Simulation summary

Ge7Si [P3m1], ε = -2.25% along [11-20], all other strain components zero; DFT (r2SCAN) (remark: without LO-TO splitting); maximum zone-center phonon frequency (no LO-TO splitting) 409 cm-1
Zn3S2Se [P3m1], +3.6% biaxial strain in the (0001) plane; DFT (PBEsol); unit-cell edge length a 3.994 Å; c lattice constant 18.48 Å; crystallographic density D_x 4.413 g/cm3; average nearest-neighbor distance 2.361 Å; shortest bond length from Zn to its first coordination sphere 2.323 Å; longest Zn–neighbour distance in the first coordination sphere 2.447 Å
GeSb2Se4, sheet; DFT (PBE) (remark: doubtful); electron affinity 5.61 eV
Hf2ZrS5Se [P3m1], +0.75% biaxial strain in the (0001) plane; DFT-LDA; calculated min. direct gap 1.008 eV
Ge-IV, +1.5% equibiaxial strain in (110); PET-OMat-S (machine-learned potential); V/N 22.3 A^3/atom [expt.: unstrained Ge (Fd-3m): volume = 22.63 Å³/atom (298 K, diffraction)]
Cd3SeTe2 [P-3m1]; DFT (PBE); mean density of states in a window of roughly ±0.2 eV centred on E_F 0.332 states/eV per atom
Zr3CN2 [P-3m1]; SevenNet-0 (machine-learned potential); wavenumber of the lowest-lying optical phonon at the Brillouin zone centre (negative if imaginary) 111.4 cm-1
OSr [Fm-3m], with the lattice vectors of BaO; revPBE+D3(BJ); c44 49.21 GPa
Cl4Hf [P2/c], ε_[001] = +1%, uniaxial; PET-OMAD-S+D3(BJ) (machine-learned potential); energy difference ΔE with respect to the unstrained lattice 0.295 meV/atom; σ_uniaxial (tensile > 0) 0.360 GPa
AlAs2Ga [Cm], ε_[100] = -0.75%, uniaxial; DFT-LDA; calculated min. direct gap 0.909 eV
Ni2V [I4/mmm]; DFT-LDA (remark: doubtful: it includes the strain energy of another functional's geometry); E_f -0.20 eV/atom
alpha-AlLiO2, ε = +2.4% along [1-100], all other strain components zero; DFT (PBE); energy difference ΔE with respect to the unstrained lattice 5.537 meV/atom; σ_uniaxial (tensile > 0) 8.753 GPa
As3CsHgO6 [R3], -1% equibiaxial strain in (0001); PET-OMat-S (machine-learned potential); V/N 21.3 A^3/atom
CrN2Ru2Ti [P4mm]; WC (remark: doubtful: it includes the strain energy of another functional's geometry); E_f -0.04 eV/atom
rutile O2Sn [P42/mnm], +1.5% biaxial strain parallel to (110), zero out-of-plane strain; GLLB-SC; direction-averaged hole mass m_h (harmonic mean) 1.612 mₑ
CoO6Rb2Si2 [C2221]; PBE+U; unit-cell edge length a 6.729 Å; lattice parameter b 9.810 Å; c lattice constant 10.60 Å
CsInSeTe [Pmm2], with the lattice vectors of CsBiSeTe; PBE0; calculated bandgap 1.44 eV
A15 Mo3Al [Pm-3n], +2.4% biaxial strain in the (001) plane; DFT (PBEsol); V/N 15.4 A^3/atom
Co2GeV [Fm-3m], with the lattice vectors of VCo2Si; DFT (PBE); mean density of states in a window of roughly ±0.2 eV centred on E_F 0.901 states/eV per atom; Fermi-surface average of v_F 1.865 10⁵ m/s; electron spin polarization in an energy window around E_F 57.42 %; max. atomic spin moment m_s 1.037 Bohr magnetons
alpha-Br3CsPb; AM05; V/N 42.0 A^3/atom [expt.: volume = 40.45 Å³/atom (diffraction)]
GeN4SnZn2 [Pc], ε_[001] = +0.75%, uniaxial; DFT (PBE); V/N 12.9 A^3/atom
O4RuTa [Cmmm], under 5 GPa; DFT (PBE); V/N 11.2 A^3/atom
rhombohedral BiFeO3 [R3c], -1.2% equibiaxial strain in (0001); DFT (PBEsol) (remark: doubtful); direction-averaged hole mass m_h (harmonic mean) 2.495 mₑ
HfO4V [Pc]; DFT (PBEsol); E_f -2.99 eV/atom
Sb2Se2Te [R3m]; PBE+D3(BJ); crystallographic density D_x 6.301 g/cm3; average nearest-neighbor distance 2.909 Å; unit-cell edge length a 4.106 Å; c lattice constant 28.64 Å; average of the 6 shortest interatomic distances from the Sb site 2.941 Å [expt.: a = 4.112, c = 29.495 Å (diffraction)]
CuOSSb [R3m]; DFT (PBE); E_f -0.52 eV/atom
Ca2P [R-3m], -0.5% equibiaxial strain in (0001); WC; mean density of states in a window of roughly ±0.2 eV centred on E_F 0.608 states/eV per atom; Fermi-surface average of v_F 2.962 10⁵ m/s
SiSn [Pmma], ε_[010] = -2%, uniaxial; DFT-LDA (remark: without LO-TO splitting); maximum zone-center phonon frequency (no LO-TO splitting) 409 cm-1
MoNbS4 [Cm]; rVV10 (remark: without LO-TO splitting); maximum zone-center phonon frequency (no LO-TO splitting) 377 cm-1
MgO6Zn5 [P-4m2], ε = +1.5% along [100], all other strain components zero; PBE+D3; calculated bandgap 0.90 eV
CoNi3Pt2Si6 [P4mm]; DFT (r2SCAN) (remark: doubtful: it includes the strain energy of another functional's geometry); E_f -0.41 eV/atom
CrMoSb4 [P2/m], -1.5% biaxial strain parallel to (001), zero out-of-plane strain; DFT (PBEsol); magnetic moment per atom 0.00 Bohr magnetons per atom